DFT results

## As3 Ga2 N3 Sb4 in Pmm2
r²SCAN results
volume: 20.3 A^3/atom

## Cd3 Mg1 Se6 Zn2 in P3m1
PET-MAD-S 1.6 (machine-learned potential) results
volume: 26.3 A^3/atom

## TiSi3C4 in P3m1, at 5 GPa
mBEEF results
volume: 10.7 A^3/atom

## LaEr2NC2 in P-3m1
r²SCAN results
volume: 16.5 A^3/atom

## NiAs-type BaO in P6_3/mmc, -1% biaxial strain in the (11-20) plane
HSE results
volume: 20.2 A^3/atom

## La1 P1 Pt1 in I4_1md
GGA-PBEsol results
volume: 20.6 A^3/atom

## Au2 Cd1 Ti1 in Fm-3m
r²SCAN results
volume: 17.7 A^3/atom

## KCdIrH6 in F-43m
HSE results
volume: 10.8 A^3/atom

## Cs3K2AgSb2 in R-3m, -3% biaxial strain in the (0001) plane
r²SCAN results
volume: 39.7 A^3/atom

## Ag2 Ga2 La1 Sr1 in P-3m1, +1.2% uniaxial strain along [11-20]
vdW-DF-C09 results
volume: 24.2 A^3/atom

## Mo1 Nb1 Pd1 in P4/nmm, +2% biaxial strain in the (001) plane
CHGNet 0.3.0 (machine-learned potential) results
volume: 16.6 A^3/atom

## Pt1 S2 in P6_3mc, +1.6% biaxial strain in the (0001) plane
LDA results
volume: 18.4 A^3/atom
observed: unstrained Pt1 S2 (P-3m1): volume 18.26 Å³/atom (diffraction)

## H1 I1 O1 Zr1 in R-3m, at 4 GPa
r2SCAN+D3(BJ) results
volume: 14.9 A^3/atom

## Cs3AgMoWO8 in P3m1
PET-OMat-S (machine-learned potential) results
volume: 21.8 A^3/atom

## B1 In1 N2 in P-4m2, -1.5% uniaxial strain along [001]
GGA-PBEsol results
volume: 9.8 A^3/atom

## Ag1 Au2 Sb2 Sn1 in P-4m2
r²SCAN results
volume: 24.4 A^3/atom